Computed values

At the WC level, Cd2PbSSe2 in P-3m1, no. 164 (+3.6% biaxial strain in (0001), no Poisson relaxation) (remark: without LO-TO splitting) shows a highest phonon wavenumber at q = 0 (without LO–TO splitting) of 193 cm^-1.
According to rev-vdW-DF2, GaAl2As3 in Imm2 (+2% biaxial strain in the (001) plane) has a CBM effective mass of 0.08 m₀.
At the r2SCAN+SOC level, C3Ta2Zr in P21/m, no. 11 (remark: doubtful: it includes the strain energy of another functional's geometry) shows a ΔE_f of -0.88 eV/atom.
At the MACE-MPA-0 (machine-learned potential) level, Hf2TiSiO8 in Cmm2 shows a V/N of 10.9 A^3/atom.
At the r²SCAN level, GeNi2Si in Pmc21, no. 26 (uniaxial strain ∥ [100]: -2.4%) shows a density of states at the Fermi energy of 0.292 states/eV per atom.
According to GGA-PBE, AlNbO6Pb2 in I4mm, no. 107 (Amm2 site ordering, fraction of unlike pairs = 100%) has a transverse acoustic velocity v_T in polycrystalline form of 3.205 km/s and an elastic Debye temperature θ_D of 459.6 K.
At the SCAN level, Co4NbTa in F-43m, no. 216 shows a near-Fermi-level density of states (DOS, window half-width ≈ 0.2 eV) of 0.749 states/eV per atom, a spin polarisation in the vicinity of the Fermi level of 28.71 % and a maximum local spin moment of 1.360 μB.
According to AM05, CSi2 in C2/m, no. 12 has a calculated band gap of 0.00 eV.
According to GGA-PBE, Al8Co3Ni5 in Pmmm, no. 47 has a calculated band gap of 0.00 eV.
Experimentally, unstrained MoP (P-6m2) has a volume of 14.35 Å³/atom (diffraction). At the rev-vdW-DF2 level, molybdenum monophosphide in P63/mmc, no. 194 ((0001) in-plane biaxial strain of +1%) shows a V/N of 14.6 A^3/atom.
At the MACE-MPA-0 (machine-learned potential) level, O8Ru3Ta in Cmmm, no. 65 shows a bulk modulus of 211 GPa.
At the MS2 level, Lu2O9Sc3Y in P3m1, no. 156 (+3% biaxial strain in (0001), no Poisson relaxation) shows a directional harmonic mean hole mass ⟨1/m_h*⟩⁻¹ of 0.998 m₀, an E_strain of 26.72 meV atom⁻¹ and an average in-plane stress (tensile positive) of 11.52 GPa.
At the GGA-PBEsol level, indium metal in Cmme, no. 67 (1 GPa) shows a near-Fermi-level density of states (DOS, window half-width ≈ 0.4 eV) of 0.466 states/eV per atom.
At the r²SCAN level, AsCNb2 MAX phase shows a ΔE_f of -0.79 eV/atom.
According to GGA-PBE, B2 AgMg in Pm-3m, no. 221 has a near-Fermi-level density of states (DOS, window half-width ≈ 0.2 eV) of 0.294 states/eV per atom, a Fermi velocity averaged over the Fermi surface of 12.80 10⁵ m/s, a directionally averaged bare plasma frequency of 8.413 eV and a (ρλ)_avg over directions of 9.272 10⁻¹⁶ Ω m².
According to GGA-PBEsol, PtPdGe2 in P21 has a Pt-site bond length averaged over the 13 nearest neighbours of 2.888 Å.